Computed values

In the lab, unstrained CoTi (Pm-3m) shows a Debye temperature of 400 K (from elastic constants, quoted from Siethoff). When CoTi (Pm-3m) (on the lattice of CoFe) is calculated with PET-OMat-S (machine-learned potential), the longitudinal acoustic velocity (polycrystalline average) is 6.765 km/s, the shear sound speed (polycrystalline) is 2.567 km/s and the Debye temperature (elastic) is 384.4 K.

When La2FeAlO6 (R-3, rhombohedral) (uniaxial strain ∥ [0001]: -4.5%) is calculated with SevenNet-0 (machine-learned potential), the volume is 11.5 Å³ per atom.

We ran PBE on Cu3Au-type TaIr3 and found that its electronic density of states near the Fermi level (within about 0.2 eV) is 0.373 states/eV per atom, its Fermi-surface average of v_F is 5.906 10⁵ m/s, its G_Hill is 207.9 GPa, its polycrystalline Young's modulus (Hill) is 514.6 GPa, its elastic tensor component C11 is 533.5 GPa and its elastic tensor component C12 is 223.5 GPa.

We ran SevenNet-0 (machine-learned potential) on InAlPSb (R3m, rhombohedral) (+1.5% equibiaxial strain in (0001)) and found that its volume is 27.9 Å³ per atom.

We ran PBE on W3Ag (P2/m, monoclinic) and found that its unit cell dimension a is 2.701 Å, its length of lattice vector b is 4.551 Å, its lattice parameter c is 5.448 Å, its mass density is 16.64 g/cm3, its average distance from each atom to its closest neighbor is 2.701 Å and its conventional unit-cell parameter β is 100.7 deg.

When 2H-WSe2 (P63/mmc) (+1.6% uniaxial strain along [1-100], other dimensions held) is calculated with PBE+D3(BJ), the lowest ω_opt(Γ) (< 0 if imaginary) is 25.44 cm-1.

When FeCoNi2 (R3m) is calculated with PBEsol, the electronic density of states near the Fermi level (within about 0.2 eV) is 1.203 states/eV per atom, the electron spin polarization in an energy window around E_F is -73.85 % and the maximum spin magnetic moment on a single atom is 2.750 μ_B.

When Cd3MnTe4 (Pmm2, orthorhombic) (+3% equibiaxial strain in (001)) is calculated with r2SCAN, the electron band mass is 0.14 mₑ.

We ran MS2 on an atomically thin sheet of Zr2Se3S (isotropic in-plane strain of -1.5%) and found that its calculated lowest direct band-gap energy E_dir is 0.682 eV.

We ran PBEsol on HfNbTi2O8 (Cm, monoclinic) (+0.75% equibiaxial strain in (001)) and found that its longest O bond length in the first coordination shell is 2.279 Å and its strain perpendicular to the (001) plane is -0.519 %.

When In2GaAlSb4 (P-4m2) is calculated with LDA, the volume is 30.9 Å³ per atom.

When LaYAl2O6 (P4/mmm, tetragonal) (uniaxial strain ∥ [001]: +0.8%) is calculated with PBEsol, the lowest ω_opt(Γ) (< 0 if imaginary) is -165.3 cm-1.

When I2O5 (P21/c, monoclinic) (+1.5% equibiaxial strain in (010)) is calculated with PBEsol, the volume is 15.4 Å³ per atom.

We ran PBE on HfZrTiSiO8 (I-4m2, tetragonal) (-1% equibiaxial strain in (110)) and found that its strain perpendicular to the (110) plane is 1.178 %.

When Cs2TiCl6 (Fm-3m) at ambient pressure is measured, the volume is 29.64 Å³/atom (diffraction). When Cs2TiCl6 (Fm-3m) (at 6 GPa) is calculated with PBE, the volume is 25.1 Å³ per atom.

When HfMoN2 (P-6m2, hexagonal) is calculated with PBEsol, the heat of formation is -1.02 eV/atom.

We ran PBEsol on TaTi3Si4 (Pmmm, orthorhombic) (uniaxial strain ∥ [100]: -3%) and found that its longest Si bond length in the first coordination shell is 2.919 Å and its mean ε_trans is 1.020 %.

When Zn2SeTe (P-4m2, tetragonal) is calculated with MACE-MPA-0 (machine-learned potential) (remark: without LO-TO splitting), the top zone-centre optical mode is 179 cm-1.

When CaGe2 (P-3m1) is calculated with PBEsol, the mass density is 4.556 g/cm3, the average distance from each atom to its closest neighbor is 2.688 Å, the unit cell dimension a is 4.004 Å, the lattice parameter c is 4.866 Å and the mean bond length between the Ca site and its 6 nearest neighbours is 3.004 Å.

When Rb2ScAgBr6 (P4/mmm, tetragonal) (P4/mmm-ordered, unlike-pair fraction 33%) is calculated with PBE, the volume is 34.7 Å³ per atom.

We ran PBE+D3(BJ) on In3GaTe2Se2 (P3m1, trigonal) (uniaxial strain ∥ [1-100]: -1.5%) and found that its strain energy E_s is 1.174 meV per atom and its uniaxial stress (+ tensile, − compressive) is -0.817 GPa.

When tetragonal perovskite BaPbO3 is calculated with AM05 (remark: doubtful: it includes the strain energy of another functional's geometry), the heat of formation is -1.70 eV/atom.

When ZrTi5N6 (C2/m) (-2% biaxial strain in the (001) plane) is calculated with PBE, the volume is 9.8 Å³ per atom.

When CdV2O6 (C2/m, monoclinic) is calculated with CHGNet 0.3.0 (machine-learned potential), the volume is 14.5 Å³ per atom.